PBE predicts that NbAl₅ (No. 167) has a volume of 16.4 Å³/atom.

LDA predicts that CaCdO₂ (No. 123) has a volume of 12.8 Å³/atom.

r2SCAN gives W3ZrSi5 (Cm) a volume of 15.0 Å³/atom.

PBEsol predicts that HfTi₇N₈ (No. 10) (-1.5% biaxial strain in the (100) plane) has a volume of 9.4 Å³/atom.

MACE-MPA-0 (machine-learned potential) gives orthorhombic iron diselenide (+1.5% uniaxial strain along [001]) a volume of 16.5 Å³/atom. Experiment gives unstrained FeSe2 (Pnnm) a volume of 16.61 Å³/atom (diffraction).

SevenNet-0 (machine-learned potential) gives Au₂In₆Bi (No. 164) a volume of 27.9 Å³/atom.

PET-OMAD-S (machine-learned potential) gives Si5GeN8 (Pm) a volume of 10.8 Å³/atom.

rSCAN predicts that rutile hafnia (No. 136) (+1.6% biaxial strain in the (001) plane) has a volume of 12.6 Å³/atom. Experimentally, unstrained HfO2 (P21/c) has a volume of 11.53 Å³/atom (diffraction).

MACE-MPA-0 (machine-learned potential) predicts that Lu₂Pb₂O₇ (No. 227) has a volume of 13.5 Å³/atom.

PET-OMat-S (machine-learned potential) gives WNiAl₁₀ (No. 149) a volume of 15.3 Å³/atom.

PET-OMAD-S (machine-learned potential) predicts that PSb (No. 160) has a volume of 22.2 Å³/atom.

PET-MAD-S 1.6 (machine-learned potential) gives HfTa2Nb3C6 (Cm) (-1.5% biaxial strain in the (100) plane) a volume of 11.2 Å³/atom.

PBE predicts that In (indium) (No. 141) (remark: doubtful) has a volume of 28.7 Å³/atom. In experiments on In (I4/mmm), the volume is 26.02 Å³/atom (diffraction).

PET-OMAD-S (machine-learned potential) predicts that Sr₂MgWO₆ (strontium magnesium tungstate) (No. 87) (-3% biaxial strain in the (001) plane) has a volume of 11.8 Å³/atom.

LDA predicts that Cu2SbBr (P3m1) (at 2 GPa) has a volume of 21.6 Å³/atom.

MACE-MPA-0 (machine-learned potential) predicts that ThB₂C (No. 166) has a volume of 12.5 Å³/atom.

PBE predicts that body-centered cubic molybdenum has a volume of 15.8 Å³/atom. In experiments on Mo (Im-3m), the volume is 15.57 Å³/atom (diffraction).

SevenNet-l3i5 (machine-learned potential) gives Sn₃Ti₃P₈ (No. 174) (at 1 GPa) a volume of 24.5 Å³/atom.

rigid-ion Morse (force field) predicts that MgZnO₂ (No. 12) has a volume of 9.3 Å³/atom.

PET-OMat-S (machine-learned potential) gives Si4Ge3Sn (Pm) (+1% biaxial strain in the (001) plane) a volume of 23.7 Å³/atom.

PBEsol gives IrRu₃ (No. 221) a volume of 13.5 Å³/atom.

vdW-DF2 gives CaZrO₃ (calcium zirconate) (No. 8) a volume of 14.1 Å³/atom. Experimentally, CaZrO3 (Pm-3m) has a volume of 12.99 Å³/atom (diffraction).

PET-MAD-S 1.6 (machine-learned potential) predicts that HfZrCN (P4/mmm) (at 3 GPa) has a volume of 12.2 Å³/atom.

PBE gives Sc₃InO₆ (No. 146) a volume of 12.3 Å³/atom.

LDA gives Y₂InGaS₆ (No. 187) a volume of 22.7 Å³/atom.

GFN1-xTB (tight binding) predicts that Cu (copper) (No. 225) has a volume of 14.0 Å³/atom. Experiment gives it a volume of 11.58 Å³/atom (diffraction).

r2SCAN gives Li5TaO5 (C2/m) a volume of 9.6 Å³/atom.

PBEsol predicts that Ru₅Pt₃ (No. 187) (+2% biaxial strain in the (0001) plane) has a volume of 14.3 Å³/atom.

PBE gives PbSi₄CGe₄ (No. 44) (+1% biaxial strain in the (001) plane) a volume of 21.5 Å³/atom.

PBE gives La₂TiRuO₆ (No. 123) a volume of 12.5 Å³/atom.

PBEsol gives SnGe₃Te₄ (No. 8) a volume of 27.2 Å³/atom.

SevenNet-l3i5 (machine-learned potential) predicts that LaFeSe₃ (No. 221) has a volume of 22.1 Å³/atom.